We ran r²SCAN+D3(BJ) on tetragonal AlAuO2 (space group P4/mmm, #123) and found that its volume is 12 Å³ per atom.
We ran r²SCAN on orthorhombic VTi3Si8 (space group Amm2, #38) (biaxial ε∥ = -1.6%, (001) plane) and found that its volume is 14 Å³ per atom.
We ran SevenNet-l3i5 (machine-learned potential) on Ruddlesden–Popper V3Sr4O10 (biaxial ε∥ = +1%, (001) plane) and found that its volume is 13 Å³ per atom.
We ran PET-OMat-S (machine-learned potential) on rhombohedral MoCrN2 (space group R-3m, #166) (remark: not the ground state) and found that its volume is 9 Å³ per atom.
When MnBr2 (space group C2/m) (at 4.5 GPa) is calculated with DFT-LDA, the volume is 22 Å³ per atom.
In the lab, Ta (P-421m) shows a volume of 18.44 Å³/atom (295 K, diffraction). When hcp Ta (space group P63/mmc, #194) is calculated with EAM (force field) (remark: doubtful: it relaxed to a cell whose proportions differ from the given one's by over 8%), the volume is 18 Å³ per atom.
When monoclinic AgW3 (space group P2/m, #10) is calculated with r²SCAN, the volume is 16 Å³ per atom.
When rhombohedral GaB3N2As2 (space group R3m, #160) is calculated with PET-OMat-S (machine-learned potential), the volume is 12 Å³ per atom.
When InGaAsSb (space group P3m1) is calculated with GGA-PBE, the volume is 30 Å³ per atom.
In the lab, unstrained LuFeO3 (Pnma) shows a volume of 10.94 Å³/atom (diffraction). When LuFeO3 (space group P63cm) (-2.4% uniaxial strain along [0001]) is calculated with CHGNet 0.3.0 (machine-learned potential), the volume is 12 Å³ per atom.
We ran r²SCAN on orthorhombic IrMoSiGe (space group Pmm2, #25) (pressurized to 3 GPa) and found that its volume is 14 Å³ per atom.
We ran revTPSS on cubic Al3Rh (space group Pm-3m, #221) (+2% [111] uniaxial strain) and found that its volume is 14 Å³ per atom.
As measured, HfH2 (I4/mmm) has a volume of 8.77 Å³/atom (diffraction). When epsilon-HfH2 (space group I4/mmm) is calculated with r²SCAN, the volume is 9 Å³ per atom.
Experiment gives SiO2 (C2221) a volume of 15.08 Å³/atom (diffraction). We ran GGA-PBE on orthorhombic tridymite (SiO2) (space group C2221) and found that its volume is 16 Å³ per atom.
Measurements on CuO (C2/c) at ambient pressure find a volume of 10.13 Å³/atom (diffraction). We ran DFT-LDA on CuO (space group P63/mmc) (at 1 GPa) and found that its volume is 11 Å³ per atom.
As measured, InTe (Fm-3m) has a volume of 29.22 Å³/atom (diffraction). When rhombohedral InTe (space group R3m, #160) is calculated with DFT-LDA, the volume is 34 Å³ per atom.
Experimentally, unstrained FeBr2 (P-3m1) has a volume of 25.63 Å³/atom (293 K, diffraction). When CdI2-type FeBr2 (space group P-3m1, #164) (-2% [11-20] uniaxial strain) is calculated with rev-vdW-DF2, the volume is 24 Å³ per atom.
When hexagonal AuS (space group P63mc, #186) is calculated with MACE-MPA-0 (machine-learned potential), the volume is 23 Å³ per atom.
When tetragonal GePbCSn (space group P-4m2, #115) (biaxial ε∥ = -0.8%, (001) plane) is calculated with PBE+D3(BJ), the volume is 24 Å³ per atom.
Experimentally, In2O3 (Ia-3) has a volume of 12.94 Å³/atom (diffraction). When c-In2O3 is calculated with r²SCAN, the volume is 13 Å³ per atom.
We ran PBE+D3(BJ) on hexagonal MoSeTe (space group P-6m2, #187) and found that its volume is 22 Å³ per atom.
When hexagonal AgK5Se3 (space group P-62m, #189) (biaxial ε∥ = -1.5%, (0001) plane) is calculated with GGA-PBEsol, the volume is 35 Å³ per atom.
When Cs2Sn2Cl3Br3 (space group P-4m2) is calculated with PW91, the volume is 39 Å³ per atom.
When trigonal Mg3Se2Te (space group P-3m1, #164) is calculated with GGA-PBEsol, the volume is 22 Å³ per atom.
We ran GGA-PBE on trigonal Pb2Cu5O6 (space group P-31m, #162) and found that its volume is 14 Å³ per atom.
When monoclinic VNaO2 (space group C2/m, #12) (biaxial ε∥ = -1%, (001) plane) is calculated with SevenNet-0 (machine-learned potential), the volume is 11 Å³ per atom.
When Ge3Si (space group P3m1) is calculated with PET-OMat-S (machine-learned potential), the volume is 23 Å³ per atom.
We ran GGA-PBEsol on monoclinic ordered Ta1.5Nb0.5O5 (space group Cm, #8) (biaxial ε∥ = +1.5%, (100) plane) and found that its volume is 14 Å³ per atom.
We ran GGA-PBE on Li3SnC2 (space group Imm2) (at 8 GPa) and found that its volume is 14 Å³ per atom.
We ran rev-vdW-DF2 on orthorhombic GaIn2P3 (space group Imm2, #44) and found that its volume is 24 Å³ per atom.
In experiments on In (I4/mmm), the volume is 26.02 Å³/atom (diffraction). We ran GGA-PBEsol on bcc In and found that its volume is 26 Å³ per atom.
Experimentally, PbSnO3 (Fd-3m) has a volume of 15.39 Å³/atom (diffraction). When PbSnO3 (space group Amm2) is calculated with GGA-PBE, the volume is 14 Å³ per atom.